[PW91] wurtzite CdTe: computed smallest direct gap = 0.746 eV; vs experimental value: CdTe (P63mc): band gap = 1.47 eV (film, UV-Vis absorption)
[GLLB-SC] Rb2O6IBr [R3m]: computed smallest direct gap = 5.364 eV
[vdW-DF-cx] InGaP2 [R3m], (0001)-plane biaxial strain: -2%: computed smallest direct gap = 0.718 eV; vs experimental value: unstrained InGaP2 (alloy, F-43m): band gap = 1.9 eV (295 K)
[HSE] SrHfO3 [R3m]: computed smallest direct gap = 5.671 eV; vs experimental value: SrHfO3 (Pnma): band gap = 6.1 eV (film, spectroscopic ellipsometry)
[PBE0] SnGeO4 [I41md], +3% biaxial strain in the (001) plane, other dimensions held: computed smallest direct gap = 3.105 eV
[PBE+D3(BJ)] Ge3Si3N8 [R3]: computed smallest direct gap = 3.029 eV
[WC] cubic AlP, (001)-plane biaxial strain: +0.75%: computed smallest direct gap = 2.857 eV; vs experimental value: unstrained AlP (F-43m): smallest direct gap = 3.62 eV (experimental value from Madelung's handbook)
[HSE06@PBE] scheelite SrWO4 [I4_1/a]: computed smallest direct gap = 6.347 eV
[PBE0@PBE] CdZnTe2 [P-4m2], +1.2% biaxial strain in the (110) plane: computed smallest direct gap = 2.297 eV
[GW (G0W0@PBEsol)] FeSeS [Pmn2_1]: computed smallest direct gap = 1.019 eV
[HSE06@PBE] KLi3H8N4 [I-4]: computed smallest direct gap = 3.789 eV
[GGA-PBE] HgMg2STe2 [P3m1]: computed smallest direct gap = 0.293 eV
[DFT-LDA] rutile GeO2, (001)-plane biaxial strain: -0.8% (remark: doubtful): computed smallest direct gap = 2.066 eV; vs experimental value: unstrained GeO2 (rutile, P42/mnm): band gap = 4.68 eV
[HSE06@PBE] K2ClI [P4/mmm], at the lattice parameters of Tl2ClI: computed smallest direct gap = 5.209 eV
[GGA-PBE] MgZn5O6 [P3m1], (0001)-plane biaxial strain: +1%: computed smallest direct gap = 0.970 eV
[GGA-PBE] ScAlO3 [R32], +1.5% uniaxial deformation along [0001]: computed smallest direct gap = 4.605 eV
[HSE] α-GeSe [Pnma], -0.75% uniaxial strain along [001]: computed smallest direct gap = 1.423 eV; vs experimental value: unstrained GeSe (orthorhombic layered, Pnma): smallest direct gap = 1.21 eV (300 K, photoreflectance)
[PBE0@PBE] AlBN2 [P-3m1]: computed smallest direct gap = 4.305 eV
[GLLB-SC] Cd3MgSe3Te [P3m1], +1.5% uniaxial strain along [11-20]: computed smallest direct gap = 1.534 eV
[r²SCAN+D3(BJ)] Cd2ZnCl6 [P-3m1], +4.5% uniaxial strain along [11-20]: computed smallest direct gap = 4.244 eV
[DFT-LDA] cubic PbTiO3 [Pm-3m], optimized from Pm-3m input geometry: computed smallest direct gap = 1.591 eV
[optB88-vdW] cubic double perovskite Ba2MgWO6, (001)-plane biaxial strain: +0.8%: computed smallest direct gap = 2.825 eV
[r²SCAN+rVV10] ScAlN2 [I4_1/amd]: computed smallest direct gap = 1.483 eV
[GW (G0W0@PBE)] Li6NBr3 [I4/m], I4/m before relaxation: computed smallest direct gap = 3.845 eV
[HSE] RbZn4As3 [P4/mmm], -0.8% uniaxial strain along [110]: computed smallest direct gap = 0.715 eV; vs experimental value: unstrained RbZn4As3 (P4/mmm): band gap = 0.58 eV (polycrystal, Arrhenius fit of intrinsic resistivity above 595 K)
[PW91] Ba2TiSnO6 [P4/mmm]: computed smallest direct gap = 2.078 eV
[GGA-PBEsol] Zn2As2O7 [C2/m], +2.4% biaxial strain in the (010) plane: computed smallest direct gap = 1.923 eV
[AM05] SiGe [P-6m2]: computed smallest direct gap = 0.495 eV
[r²SCAN+rVV10] Mo4SSeTe6 [P3m1] (remark: doubtful: the gap is so narrow that the bands may be crossed or inverted): computed smallest direct gap = 0.087 eV
[PBE0@PBE] Ga4Al4P7As [P3m1], +0.5% uniaxial deformation along [0001]: computed smallest direct gap = 2.769 eV
[B3LYP] Zn2SeTe [P3m1]: computed smallest direct gap = 1.681 eV; vs experimental value: ZnSe0.5Te0.5 (alloy, F-43m): band gap = 2.12 eV
[AM05] MgS [P6_3mc]: computed smallest direct gap = 3.407 eV